## GaAlN2 in P4/mmm, -2.4% biaxial strain in the (001) plane
HSE06@PBE results
computed minimum direct energy gap: 3.791 eV

## tetragonal SnSi5 in I-4m2, (001) biaxial strain, ε = -3%
PBEsol results
E_strain: 19.17 meV per atom
average in-plane stress (tensile positive): -4.744 GPa

## ilmenite-type sodium niobium oxide
PET-OMAD-S (machine-learned potential) results
Voigt–Reuss–Hill shear modulus: 38.30 GPa
E_Hill: 98.96 GPa
elastic constant C11: 192.7 GPa
elastic constant C12: 96.01 GPa
elastic constant C13: 30.65 GPa
elastic constant C33: 91.94 GPa

## rock-salt hafnium mononitride in Fm-3m, uniaxially strained by +0.8% along [110]
r2SCAN results
DOS within ~0.2 eV of EF: 0.298 states/eV per atom
average band velocity magnitude at EF: 11.07 10⁵ m/s
unscreened plasma energy averaged over polarisation directions: 9.310 eV
product of resistivity and electron mean free path, averaged over directions: 6.537 10⁻¹⁶ Ω m²
E_strain: 0.884 meV per atom
uniaxial stress σ (positive in tension): 2.954 GPa
measured: HfN (Fm-3m): plasma energy 7.3 eV (film, 295 K, Drude-Lorentz fit to published optical spectra)

## hexagonal RuMo3N4 in P-6m2
r2SCAN results
ρ_calc: 9.165 g cm⁻³
average nearest-neighbor distance ⟨dNN⟩: 2.112 Å
lattice parameter along the a axis: 2.858 Å
c: 11.40 Å
⟨dNN⟩ (Ru site, 6-fold coordination): 2.270 Å

## cassiterite (stannic oxide), (001) biaxial strain, ε = -4.5%
PBEsol results
minimum optical phonon frequency ω_min at the Γ point (imaginary modes negative): 35.90 cm-1
mean phonon thermal conductivity κph at a temperature of 300 K: 24.27 W/m-K
κ_lat ⊥ c at room temperature: 22.70 W/m-K
direction-averaged lattice contribution to the thermal conductivity at room temperature with every element isotopically pure: 24.96 W/m-K
measured: unstrained SnO2 (P42/mnm): thermal conductivity 0.295 W/(cm K) (ceramic, 314.6 K, 98 wt% SnO2, bulk density 6.62 g/cm3); unstrained SnO2 (rutile, P42/mnm): thermal conductivity 55 W/(m K) (in the basal plane)

## zinc-blende cadmium selenide in F-43m, (001) plane strained biaxially by +1%, remaining dimensions unchanged
PBEsol results
average nearest-neighbor distance ⟨dNN⟩: 2.651 Å
shortest center-to-vertex distance in the Se coordination polyhedron: 2.651 Å
d_max from Se to its first coordination shell: 2.651 Å

## trigonal HfMoC in P3m1
r2SCAN results
heat of formation: -0.51 eV atom⁻¹

## diamond-cubic Ge in Fd-3m, -0.75% biaxial strain in the (001) plane
PW91 results
E_strain: 1.058 meV per atom
average in-plane stress (tensile positive): -0.897 GPa

## tetragonal InBN2 in P-4m2, (001) biaxial strain, ε = -3%
PET-OMat-S (machine-learned potential) results
E_strain: 19.64 meV per atom
average in-plane stress (tensile positive): -10.59 GPa

## Mo3Ag in Pm-3m
PBE+SOC results
DOS within ~0.2 eV of EF: 0.642 states/eV per atom
average band velocity magnitude at EF: 6.045 10⁵ m/s

## tetragonal CoCu2Al in P4/mmm
PBEsol results
average band velocity magnitude at EF: 3.573 10⁵ m/s
Voigt–Reuss–Hill shear modulus: 78.98 GPa
E_Hill: 206.2 GPa
polycrystalline Poisson's ratio ν (Hill average): 0.305

## hexagonal lanthana, uniaxially strained by -3.6% along [0001]
LAK results
computed minimum direct energy gap: 4.436 eV
measured: La2O3 (C-form, Ia-3): optical gap 5.6 eV (film, onset of strong absorption, UV absorption edge)

## tetragonal LaAgAl2 in P4/nmm
PET-OMAD-S (machine-learned potential) results
average volume per atom: 20.7 Å³/atom

## rock-salt CaS in Fm-3m, at 2 GPa
SevenNet-l3i5 (machine-learned potential) results
average volume per atom: 22.6 Å³/atom
measured: CaS (Fm-3m) at ambient pressure: volume 23.03 Å³/atom (diffraction)

## cubic Re3Ga in Pm-3n
PET-OMAD-S (machine-learned potential) results
heat of formation: 0.22 eV atom⁻¹